W₅B₂₁ (P6₃/m)
functional: r2SCAN, corrected for spin-orbit coupling
heat of formation: -0.21 eV atom⁻¹

RbInS2 (C2/c)
functional: rev-vdW-DF2
heat of formation: -1.01 eV atom⁻¹

marcasite FeTe2 (Pnnm)
functional: GGA-PBEsol
heat of formation: -0.24 eV atom⁻¹
observed: formation enthalpy = -17.2 kcal/mol, or -0.249 eV/atom (298 K)

LaRh (Cmcm)
functional: GGA-PBE
heat of formation: -0.71 eV atom⁻¹
observed: formation enthalpy = -113 kJ/mol (298 K, high temperature calorimetry)

ReB₄ (rhenium tetraboride) (P6₃/mmc)
functional: vdW-DF3-opt2
heat of formation: -0.19 eV atom⁻¹

KSbSe₂ (P-1)
functional: r2SCAN-L
heat of formation: -0.79 eV atom⁻¹

scheelite lutetium lithium fluoride
functional: HSE06+D3
heat of formation: -3.92 eV atom⁻¹

Heusler Ni2VSn (Fm-3m)
functional: optB86b-vdW
heat of formation: -0.13 eV atom⁻¹

hauerite (manganese disulphide) (Pa-3)
functional: BEEF-vdW, with its ensemble's spread
heat of formation: -0.47 eV atom⁻¹
observed: formation enthalpy = -223.8 kJ/mol (hauerite, 298 K)

Sr2Bi2O5 (Pnma)
functional: SCAN
heat of formation: -2.04 eV atom⁻¹

hexagonal copper(II) sulphide
functional: MS2
heat of formation: -0.11 eV atom⁻¹
observed: formation enthalpy = -0.275 eV/atom (298 K)

AlB2-type MgB2 (P6/mmm)
functional: RPBE
heat of formation: -0.12 eV atom⁻¹
observed: formation enthalpy = -55.66 kJ/mol (calorimetry)

matlockite-type strontium chloride fluoride (P4/nmm)
functional: r2SCAN0
heat of formation: -3.67 eV atom⁻¹

hydrophilite (calcium dichloride)
functional: RPBE
heat of formation: -2.38 eV atom⁻¹
observed: formation enthalpy = -795 kJ/mol (standard enthalpy, from Born-Haber cycle data)

BaY₂ZnO₅ (Pnma)
functional: r2SCAN+rVV10
heat of formation: -3.23 eV atom⁻¹

CeSi (cerium monosilicide) (Pnma)
functional: SCAN
heat of formation: -0.69 eV atom⁻¹

layered caesium antimony iodide
functional: r2SCAN+rVV10, corrected for spin-orbit coupling
heat of formation: -1.02 eV atom⁻¹

marcasite-type osmium diphosphide
functional: LDA
heat of formation: -0.62 eV atom⁻¹
observed: formation enthalpy = -31.5 kcal/mol (298 K)

ferberite (FeWO4) (P2/c)
functional: r2SCANh
heat of formation: -2.10 eV atom⁻¹
observed: formation enthalpy = -1155 kJ/mol (298 K)

BaHgS2 (Pmc21)
functional: BLYP
heat of formation: -1.16 eV atom⁻¹

Tl₂CdSnSe₄ (I-42m)
functional: GGA-PBE
heat of formation: -0.46 eV atom⁻¹

pyrite ferrous disulfide, r2SCAN-optimized structure
functional: RPA
heat of formation: -0.57 eV atom⁻¹
observed: formation enthalpy = -171.5 kJ/mol (pyrite, 298.15 K)

NaAsS₂ (P2₁/c)
functional: PBE0
heat of formation: -0.67 eV atom⁻¹

LaCu2 (P6/mmm)
functional: PET-OMATPES (a learned potential that was trained on r2SCAN), at its own relaxed structure and not DFT's
heat of formation: -0.21 eV atom⁻¹